Ag$_{4}$I$_{3}$Cl (Pm$\bar{3}$m, cubic)
functional: DFT-PBE
formation energy from the elements: -0.3 eV/atom

RbAuBr$_{4}$ (rubidium tetrabromoaurate(III)) (P2$_{1}$/c, monoclinic)
functional: DFT-PBEsol
formation energy from the elements: -0.9 eV/atom
experimental value: formation enthalpy = -497.5 kJ/mol (isoperibol solution calorimetry)

InVN2Cl2 (Cm)
functional: DFT (LDA)
formation energy from the elements: -0.8 eV/atom

Ti$_{3}$YBa$_{2}$O$_{8}$ (P4/mmm, tetragonal)
functional: rSCAN
remark: doubtful: it includes the strain energy of another functional's geometry
formation energy from the elements: -3.3 eV/atom

Bi$_{3}$AuGa$_{2}$ (P6/mmm, hexagonal)
functional: DFT-PBEsol
formation energy from the elements: 0.1 eV/atom

As$_{2}$O$_{5}$ (arsenic anhydride) (Fdd2, orthorhombic)
functional: DFT-PBEsol
formation energy from the elements: -1.0 eV/atom
experimental value: As2O5 (amorphous): formation enthalpy = -925 kJ/mol (298.15 K)

HP3-silicon(IV) sulfide
functional: PBE+D3
remark: doubtful: it includes the strain energy of another functional's geometry
formation energy from the elements: -0.7 eV/atom
experimental value: SiS2 (Ibam): formation enthalpy = -250.6 kJ/mol (298 K)

AlInNSb (P3m1, trigonal)
functional: DFT (r2SCAN)
formation energy from the elements: -0.1 eV/atom

Sn$_{2}$Cu$_{3}$Ni$_{3}$ (R$\bar{3}$m, rhombohedral)
functional: DFT-PBEsol
remark: doubtful: it includes the strain energy of another functional's geometry
formation energy from the elements: -0.1 eV/atom

MnCuTlN$_{2}$ (P$\bar{4}$m2, tetragonal)
functional: DFT (LDA)
remark: doubtful
formation energy from the elements: 0.2 eV/atom

SnSi3O8 (Pmmm)
functional: MACE-MPA-0 (machine-learned potential)
formation energy from the elements: -2.4 eV/atom

Al$_{4}$SbAs$_{3}$ (P$\bar{4}$3m, cubic)
functional: MACE-MPA-0 (machine-learned potential)
formation energy from the elements: -0.4 eV/atom

NiHgF$_{4}$ (P2$_{1}$/c, monoclinic)
functional: PBE+U
formation energy from the elements: -2.0 eV/atom

Al$_{2}$InYN$_{4}$ (P4/mmm, tetragonal)
functional: PET-OMat-S+D3(BJ) (machine-learned potential)
formation energy from the elements: -0.8 eV/atom

cubic strontium tin oxide (Pm$\bar{3}$m, cubic)
functional: DFT-PBE
formation energy from the elements: -2.2 eV/atom

W$_{3}$Hf$_{2}$N$_{5}$ (R$\bar{3}$m, rhombohedral)
functional: DFT-PBEsol
formation energy from the elements: -0.7 eV/atom